{"formula": "Sr2MgWO6", "sg": "I4/m", "case": "(100) surface, 11.1 Å film", "measured": "bulk Sr2MgWO6 (I4/m): optical gap = 3.6 eV (onset of absorption, approximate)", "xc": "DFT-PBEsol", "theoretical bandgap [eV]": 1.88}
{"formula": "ordered Mo0.5W0.5O3", "sg": "P4mm", "xc": "PBE0@PBE", "theoretical bandgap [eV]": 2.41}
{"formula": "ordered InSe0.5S0.5", "sg": "P-3m1", "case": "isolated sheet, 1L", "xc": "rSCAN", "theoretical bandgap [eV]": 2.17}
{"formula": "palladosilicide (Pd2Si)", "case": "(10-10) surface plane, 16.7 Å thick layer", "measured": "bulk Pd2Si (P-62m): band gap = 0 eV (a metal, no gap)", "xc": "DFT-r2SCAN", "theoretical bandgap [eV]": 0.00}
{"formula": "Ge4Si3C", "sg": "Cm", "case": "(010) surface, 3.8 Å film", "xc": "DFT (LDA)", "theoretical bandgap [eV]": 0.50}
{"formula": "rock-salt YN", "sg": "Fm-3m", "measured": "band gap = 1.5 eV", "xc": "SCAN", "theoretical bandgap [eV]": 0.60}
{"formula": "ordered AlAs0.75P0.25", "sg": "P-43m", "xc": "DFT-PBE", "theoretical bandgap [eV]": 1.34}
{"formula": "YGa2AlN4", "sg": "Pm", "xc": "DFT-PBE", "theoretical bandgap [eV]": 1.77}
{"formula": "w-InN", "case": "(10-10) surface plane, 12.3 Å thick layer", "measured": "bulk InN (P63mc): band gap = 0.7 eV (photoluminescence)", "xc": "HSEsol", "theoretical bandgap [eV]": 0.88}
{"formula": "GeBrI", "sg": "P3m1", "case": "isolated sheet, number of layers: 3", "xc": "HSE06@PBE", "theoretical bandgap [eV]": 2.30}
{"formula": "ordered GaP0.5As0.5", "sg": "C2/m", "case": "(001) surface plane, 13.6 Å thick layer", "measured": "bulk GaP0.5As0.5 (alloy, F-43m): band gap = 2.0 eV (300 K)", "xc": "DFT-PBE", "theoretical bandgap [eV]": 0.00}
{"formula": "face-centered cubic Pd", "case": "(110) surface plane, 6.9 Å thick layer", "measured": "bulk Pd (Fm-3m): band gap = 0 eV (a metal, no gap)", "xc": "PBE+rVV10L", "theoretical bandgap [eV]": 0.00}
{"formula": "CdS", "case": "(110) slab, approx. thickness 10 Å, Te instead of the outermost S", "xc": "HSE06@PBE", "theoretical bandgap [eV]": 1.63}
{"formula": "BN", "sg": "P-6m2", "case": "isolated sheet, number of layers: 2", "measured": "BN (P-6m2): optical gap = 5.83 eV (film, 1 layer, UV-vis absorption)", "xc": "r2SCAN+rVV10", "theoretical bandgap [eV]": 5.04}
{"formula": "BiSbS3", "sg": "P2_1/m", "case": "isolated sheet, number of layers: 2", "xc": "DFT (LDA)", "theoretical bandgap [eV]": 0.59}
{"formula": "GeSi2N4", "sg": "P21/m", "case": "(010) surface, 6.0 Å film", "xc": "DFT-PBE", "theoretical bandgap [eV]": 1.53}